Simulation summary

monoclinic Au₂Pd₃Sn₂ [C2/m], Cd on the Au site, substitution level 1/8 by DFT (r2SCAN) → lattice constant a 8.871 Å, unit-cell edge length b 4.163 Å, unit-cell parameter c 6.846 Å, ⟨d⟩ from the doped site to its 12 NNs 3.002 Å, relative change in volume per atom 1.136 %
tetragonal VO₂(100) surface [I4/m], 10.0 Å thin film by SevenNet-0 (machine-learned potential) → E_surf 0.46 J/m2
tetragonal ordered BaMg₂In₁.₅Ga₀.₅ [P-4m2], neutral vacant Mg site (site 2 of 3), 30 atoms per supercell by DFT-PBEsol (remark: doubtful: the average over energy may be far from the value at the Fermi level itself, and can even change the other way) → DOS near E_F (about ±0.4 eV) 0.591 states/eV per atom
δ-Al₃Ni₂, Fe on the Al site (11-fold site), substitution level 1/18 by v2-sregTM → DOS near E_F (about ±0.4 eV) 0.354 states/eV per atom, DOS spin polarization near E_F -6.61 %, total spin magnetic moment of the cell 3.45 μB, largest local magnetic moment (spin contribution) 2.914 μB
Bi3SbS3Te3 [Cm], P substituting for S (next to 3 Bi), 1 in 9 by DFT (LDA) → ΔE_sub 1.48 eV
monoclinic MnV₅B₈ [C2] by SevenNet-0 (machine-learned potential) → incompressibility 255 GPa
rhombohedral Ca₃Ni₈In [R3m], neutral vacant Ni site (site 3 of 4), 36 atoms per supercell by DFT (r2SCAN) → average outward relaxation of the first-neighbor shell around the defect 0.065 Å, displacement d_max of the most displaced host atom 0.163 Å
orthorhombic Ta₃W₂N₅ [Amm2], neutral vacant N site (site 3 of 5), 50 atoms per supercell by DFT-PBEsol → DOS near E_F (about ±0.4 eV) 0.324 states/eV per atom
Mg2Cd3S2Se3 [Cm] by HISS → computed min. direct gap 2.559 eV, harmonic mean of the directional hole effective masses 0.577 mₑ
tetragonal HfCoGe₂(101) surface [P4/nmm], 10.4 Å thin film by hybrid DFT (HSE06) (remark: doubtful: it includes the strain energy of another functional's geometry) → E_surf 1.78 J/m2
tetragonal Ni₄Zn₃Ge(100) surface [I4/mmm], 3.8 Å thin film by DFT (LDA) (remark: doubtful: it includes the strain energy of another functional's geometry) → E_surf 2.28 J/m2
tetragonal LaCuZnGa₂(100) surface [I-4m2], 4.3 Å thin film by DFT-PBEsol → DOS near E_F (about ±0.2 eV) 0.797 states/eV per atom
monoclinic Cu2SiS3 [Cc], Ga substituting for Si, 1 in 6 by DFT-PBEsol → ΔE_sub -0.08 eV
tetragonal HfPd₆Al [P4/mmm], Ag on the Pd site (next to 4 Hf and 8 Pd), substitution level 1/24 by DFT (r2SCAN) → ΔE_sub 0.80 eV
tetragonal V₇Rh(100) surface [I4/mmm], 4.2 Å thin film by SevenNet-0 (machine-learned potential) → E_surf 2.80 J/m2
orthorhombic YGe [Pnma], Sb on the Ge site, substitution level 1/16 by AM05 (remark: doubtful: it includes the strain energy of another functional's geometry) → ΔE_sub 0.23 eV
zinc-blende AlAs [F-43m], (110) surface, 12.1 Å film by TPSS → electron affinity (EA) 4.34 eV [observed: AlAs (F-43m): electron affinity = 3.5 eV (300 K)]
orthorhombic SrMg₂O₃(100) surface [Immm], 6.7 Å thin film by DFT (r2SCAN) → electron affinity (EA) 1.82 eV
monoclinic ordered Rb₀.₂Na₀.₈I(100) surface [C2/m], 13.4 Å thin film by DFT (LDA) → electron affinity (EA) 2.66 eV
Mo2V2S5Se3 [Pm], neutral V vacancy (next to 1 S and 5 Se), 24-atom cell by r2SCAN+D3(BJ) (remark: doubtful: the cell, or its vacuum, may be too small for this result) → DOS near E_F (about ±0.4 eV) 0.359 states/eV per atom
tetragonal Ta₃Mo₂(110) surface [I4/mmm], 9.1 Å thin film by DFT (r2SCAN) → E_surf 2.75 J/m2
monoclinic Y₃Pt₂Cd₄ [C2/m] by DFT (r2SCAN) → DOS near E_F (about ±0.4 eV) 0.427 states/eV per atom
tetragonal MgZr₂Pt₂ [P4/mbm] by r2SCAN+SOC → DOS near E_F (about ±0.4 eV) 0.601 states/eV per atom
rhombohedral Ta₂AlC(11-20) surface [R3m], 6.1 Å thin film by hybrid DFT (HSE06) → WF 3.77 eV
Ti₄CSb₂, thin (001)-oriented layer, thickness ≈ 14 Å, indices referred to the ordered cell, V substituted for the outermost Ti by DFT-PBEsol → magnetization M 0.26 Bohr magnetons per atom
monoclinic Fe₂Pt₂Pd₅(001) surface [C2/m], 7.8 Å thin film by EAM (force field) → E_surf 2.10 J/m2
tetragonal LaPd₆Te₂(100) surface [I4mm], 6.2 Å thin film by BEEF-vdW (remark: doubtful: it includes the strain energy of another functional's geometry) → E_surf 0.86 J/m2
tetragonal Ca₂Pt₃InAl₄ [P-4m2], neutral In self-interstitial, 30-atom supercell, elemental reference states by DFT (r2SCAN) → E_form 1.47 eV
Ta4MoC4 [I4/m], (100) surface, 3.5 Å film by DFT-PBEsol → E_surf 3.15 J/m2
Ta2Mo [P4/nmm], W substituting for Mo, 1 in 8 by DFT (r2SCAN) → ΔE_sub 0.11 eV
monoclinic AgCrO₃F [C2/m], two-dimensional (2D) nanosheet, 1-layer by rVV10 → electron affinity (EA) 5.50 eV
β-SrCN₂ by r2SCAN+rVV10 → volume per atom 17.0 Å^3/atom [observed: volume = 17.12 Å³/atom (293 K, diffraction)]